Simulation summary

We ran SevenNet-0 (machine-learned potential) on RbSnBr$_{3}$ in R$\bar{3}$m and found that its average volume per atom is 40.2 Å^3/atom.
When CoPtGeSi in Pmc2$_{1}$ is calculated with MACE-MPA-0 (machine-learned potential), the average volume per atom is 14.2 Å^3/atom.
We ran PBE+D3(BJ) on Sn$_{2}$S$_{3}$Se in R$\bar{3}$m and found that its average volume per atom is 23.9 Å^3/atom.
When CaNiH$_{3}$ in Pm$\bar{3}$m is calculated with revPBE, the average volume per atom is 9.0 Å^3/atom. Measurements on CaNiH3 (Pm-3m) find a volume of 8.96 Å³/atom (diffraction).
When CoAl$_{2}$ in P$\bar{3}$m1 is calculated with MEAM (force field) (remark: doubtful: it relaxed to a cell whose proportions differ from the given one's by over 8%), the average volume per atom is 13.9 Å^3/atom.
When Y$_{2}$Sc$_{3}$InN$_{6}$ in C2/m is calculated with PET-OMat-S (machine-learned potential), the average volume per atom is 12.8 Å^3/atom.
We ran PET-MAD-S 1.6+D3(BJ) (machine-learned potential) on AlSb in F$\bar{4}$3m and found that its average volume per atom is 29.1 Å^3/atom. Experimentally, it has a volume of 28.86 Å³/atom (diffraction).
We ran r²SCAN on CsTeO$_{4}$ in I4$_{1}$/amd and found that its average volume per atom is 22.0 Å^3/atom.
When Hf2Si2SeS in P4mm is calculated with PBEsol, the average volume per atom is 17.0 Å^3/atom.
When HP3-SiS$_{2}$ is calculated with SevenNet-l3i5 (machine-learned potential), the average volume per atom is 23.3 Å^3/atom. In the lab, SiS2 (I-42d) shows a volume of 21.34 Å³/atom (diffraction).
When SiO$_{2}$ in C222$_{1}$ is calculated with r²SCAN, the average volume per atom is 14.9 Å^3/atom. Measurements on it find a volume of 15.08 Å³/atom (diffraction).
When K$_{2}$Na$_{2}$Pb$_{2}$P$_{3}$N in Fmm2 is calculated with PET-MAD-S 1.6 (machine-learned potential), the average volume per atom is 28.6 Å^3/atom.
When Rb$_{2}$KCrF$_{6}$ in Fm$\bar{3}$m is calculated with PBEsol, the average volume per atom is 17.0 Å^3/atom. Experiment gives it a volume of 17.14 Å³/atom (diffraction).
We ran PET-OMAD-S+D3(BJ) (machine-learned potential) on In2ScGaAl4N8 in Cm and found that its average volume per atom is 12.0 Å^3/atom.
When Cu$_{3}$AgBr$_{4}$ in P$\bar{4}$3m is calculated with PET-MAD-S 1.6 (machine-learned potential), the average volume per atom is 24.3 Å^3/atom.
We ran PBE on CdTl$_{3}$InAs$_{4}$Se in R3m and found that its average volume per atom is 31.2 Å^3/atom.